[GFN1-xTB (tight binding)] TaW2MoSe8 in P3m1, -3.6% biaxial strain in the (0001) plane: average DOS within approximately ±0.4 eV of the Fermi level = 0.321 states/eV per atom, strain energy E_s = 28.68 meV atom⁻¹, mean in-plane stress σ_∥ (positive = tensile) = -6.804 GPa
[DFT (LDA)] CsBiF4 in R-3m, at 1.5 GPa: m_e* = 1.23 mₑ
[MACE-MPA-0 (machine-learned potential)] calcium cadmium oxide Ca5CdO6 in Cm, No. 8 (remark: without LO-TO splitting): highest optical phonon frequency at Γ = 454 cm^-1
[DFT (r2SCAN)] tantalum tungsten molybdenum nitride TaWMoN3 in R3, No. 146, (0001) biaxial strain, ε = +1.5%: strain energy E_s = 9.640 meV atom⁻¹, mean in-plane stress σ_∥ (positive = tensile) = 9.881 GPa
[PBE+U] vanadium rhodium oxide VRh2O6 in P4_2/mnm, No. 136: magnetic moment per atom = 0.00 μB/atom
[DFT (LDA)] scandium indium gallium oxide ScIn2GaO6 in R3, No. 146, (0001) biaxial strain, ε = -2.4%: strain energy E_s = 15.36 meV atom⁻¹, mean in-plane stress σ_∥ (positive = tensile) = -9.096 GPa
[PET-MAD-S 1.6 (machine-learned potential)] ordered Mg0.5Zn0.5Se in R3m, No. 160, (0001) biaxial strain, ε = +1.5%: min. optical phonon freq. at Γ (imag. as negative) = 57.26 cm^-1
[DFT (PBEsol)] fluorite-type PtSn2 in Fm-3m, No. 225: mean atomic volume = 22.4 A^3/atom; vs experiment: volume 22.25 Å³/atom (diffraction)
[DFT (PBE)] VFe2PtSb8 in P2/m: formation energy per atom = -0.12 eV per atom
[GFN1-xTB (tight binding)] Ge1 O8 Ti3 in Cm, No. 8, (100)-plane biaxial strain: +3%, cell clamped out of plane (remark: doubtful: it relaxed to a cell whose proportions differ from the given one's by over 8%): hole conductivity effective mass (directional harmonic mean) = 1.076 mₑ, strain energy E_s = 16.98 meV atom⁻¹, mean in-plane stress σ_∥ (positive = tensile) = 8.121 GPa
[r2SCAN+rVV10] SnPtSe4 in P-3m1: average DOS within approximately ±0.2 eV of the Fermi level = 0.115 states/eV per atom
[r2SCAN+rVV10] Co1 Ni1 Pd1 Si8 W1 in R3m, No. 160: mean atomic volume = 14.1 A^3/atom